First-principles data

monoclinic Pd4Au3Ag [C2/m, no. 12] / EAM (force field) / mean atomic volume: 15.8 Å3/atom
AuCuSn2 [P-3m1] / LDA / D(E) averaged from about 0.2 eV below to about 0.2 eV above EF: 0.335 states/eV per atom / average Fermi velocity: 11.18 10⁵ m/s
trigonal InY2AlN4 [P3m1, no. 156] / PBEsol / bulk modulus B0: 129 GPa
MnOBr, 2D sheet / PBEsol / D(E) averaged from about 0.2 eV below to about 0.2 eV above EF: 0.360 states/eV per atom / degree of spin polarisation around EF: 99.38 % / largest local spin magnetic moment μ_spin: 3.703 μ_B
hexagonal Zn4CrGaO7 [P63/mmc, no. 194] / PBE+U / net spin moment: 0.23 Bohr magnetons per atom
Eu4Au9Cd13 [P-6m2] / PBE+U / formation energy per atom: -0.41 eV/atom
copper aluminate spinel / PBEsol / mean atomic volume: 9.4 Å3/atom [observed: volume 9.40 Å³/atom (diffraction)]
hexagonal Fe7Sn4 [P-6m2, no. 187] / PBE / net spin moment: 1.40 Bohr magnetons per atom
monoclinic ordered Sn1.5Ge1.5N4 [Pm, no. 6], biaxial ε∥ = -1%, (001) plane / PBEsol / mean atomic volume: 14.0 Å3/atom
tetragonal AuVF6 [P42/mcm, no. 132] / PBE+U / theoretical k-mesh bandgap (can be wider than the actual bandgap, values under 0.1 eV given as 0): 1.09 eV
monoclinic Nb2CrSe4 [C2/m, no. 12] / BLYP (remark: doubtful) / D(E) averaged from about 0.2 eV below to about 0.2 eV above EF: 1.069 states/eV per atom
trigonal ordered ZnS0.75Se0.25 [P3m1, no. 156] / r²SCAN+SOC / formation energy per atom: -0.95 eV/atom